DFT results

With HSE, we obtain for W2MoN6 (C222) (under an applied pressure of 1 GPa) a theoretical smallest direct gap of 1.599 eV.

With HSE, we obtain for SrLi2O2 (P-3m1) a theoretical smallest direct gap of 6.050 eV.

Calculations on AuTlI2 (C2/m) (-1% [001] uniaxial strain) with LDA yield a theoretical smallest direct gap of 2.004 eV.

Calculations on HfAg2Rb2S4 (C222) with AM05 yield a theoretical smallest direct gap of 2.230 eV.

With GW (G0W0 from r2SCAN), we obtain for ordered Mg0.25Hg0.75Te (P-43m) (remark: doubtful: differences from other cells or methods may come from unequal k-meshes, smearings or other settings) a theoretical smallest direct gap of 0.631 eV.

Calculations on Sn2Te5 (C2/m) with HSE yield a theoretical smallest direct gap of 0.939 eV and a hole mass (harmonic mean over directions) of 0.133 m_e.

Calculations on K2AgOI (P4/mmm) with HSE12s yield a theoretical smallest direct gap of 3.558 eV.

With HSE, we obtain for tetragonal lead titanium oxide (+1.5% [110] uniaxial strain, lateral dimensions fixed) a theoretical smallest direct gap of 3.837 eV.

Calculations on CsClF6 (R-3) (+1.6% (0001) biaxial strain, out-of-plane dimension fixed) with HSE yield a theoretical smallest direct gap of 4.600 eV.

With ωB97X, we obtain for TlCuSe2 (P-4m2) (constrained to the CuInSe2 lattice) a theoretical smallest direct gap of 3.605 eV.

Calculations on stannite SnCdCu2Te4 (+1.6% [001] uniaxial strain) with HSE yield a theoretical smallest direct gap of 0.709 eV, an energy relative to the unstrained cell of 0.878 meV/atom and a uniaxial stress, positive in tension of 0.586 GPa.

With PBE0, we obtain for InAl2AsP2 (P3m1) a theoretical smallest direct gap of 3.161 eV.

Calculations on Cd2PbS2Te (Imm2) with HISS yield a theoretical smallest direct gap of 2.352 eV, a hole mass (harmonic mean over directions) of 0.751 m_e, a shear modulus (Hill average) of 9.66 GPa, a Young's modulus (Hill average) of 26.45 GPa, a Poisson's ratio (Hill average) of 0.369 and a longitudinal speed of sound in a polycrystal of 2.841 km/s.

As measured, unstrained Hf3N4 (I-43d) has a band gap of 2.05 eV (soft X-ray absorption and emission spectroscopy). Calculations on Th3P4-type hafnium(IV) nitride (+3% [110] uniaxial strain) with LDA (VWN) yield a theoretical smallest direct gap of 0.910 eV.

Calculations on ordered Cd0.25Zn0.75Se0.75Te0.25 (R3m) (constrained to the MgZn3Se3Te lattice) with GW (G0W0 from r2SCAN) yield a theoretical smallest direct gap of 1.786 eV.

With v2-sregTM, we obtain for In2Al3N5 (R3m) (+2% biaxial strain in the (0001) plane) a theoretical smallest direct gap of 1.145 eV.

With LDA, we obtain for B3NP2 (Imm2) (+1.5% [010] uniaxial strain) a theoretical smallest direct gap of 0.982 eV.

Calculations on La2SeF2Cl2 (R-3m) (-2.4% uniaxial strain along [1-100]) with HSE06+D3(BJ) yield a theoretical smallest direct gap of 3.563 eV, an energy relative to the unstrained cell of 4.418 meV/atom and a uniaxial stress, positive in tension of -2.738 GPa.

Calculations on potassium hexafluoroarsenate (KAsF6) (R-3) (+1.5% [0001] uniaxial strain) with mTASK yield a theoretical smallest direct gap of 8.246 eV.

With DD-RSH-CAM, we obtain for C2H3AgClN (P21/m) a theoretical smallest direct gap of 6.216 eV.

With HSE, we obtain for KLiTe (P4/nmm) a theoretical smallest direct gap of 3.288 eV.

With ωB97X, we obtain for GaCaPO (P3m1) a theoretical smallest direct gap of 7.665 eV.

With HISS, we obtain for ordered In0.5Ga0.5SeI (Cm) a theoretical smallest direct gap of 2.423 eV.

Experimentally, CdZn3O4 (alloy, P63mc) has a band gap of 2.46 eV (film, near-band-edge luminescence). With HSE, we obtain for CdZn3O4 (R3m) (-0.8% biaxial strain in the (11-20) plane) a theoretical smallest direct gap of 1.674 eV, an energy relative to the unstrained cell of 1.064 meV/atom and a mean in-plane stress, positive in tension of -1.636 GPa.